{"formula": "Eu2H3Cl", "sg": "P-3m1", "case": "+2.4% biaxial strain in the (0001) plane", "xc": "PBEsol+SOC", "max. atomic spin moment m_s [μ_B]": 6.589, "maximum absolute m_orb over all atomic sites [μ_B]": 0.113}
{"formula": "caesium bismuth telluride", "sg": "C2/m, no. 12", "experiment": "volume 36.49 Å³/atom (293 K, diffraction)", "xc": "PET-OMAD-S (machine-learned potential)", "cell volume per atom [A^3/atom]": 36}
{"formula": "lanthanum ruthenium germanide (LaRuGe3)", "sg": "I4mm, no. 107", "xc": "PET-OMAD-S (machine-learned potential)", "cell volume per atom [A^3/atom]": 19}
{"formula": "Pt-Co-Ni compound PtCo3Ni", "sg": "R3m, no. 160", "case": "under uniaxial strain of +1.5% in the [010] direction", "xc": "HSEsol", "calculated band gap E_g [eV]": 0.0}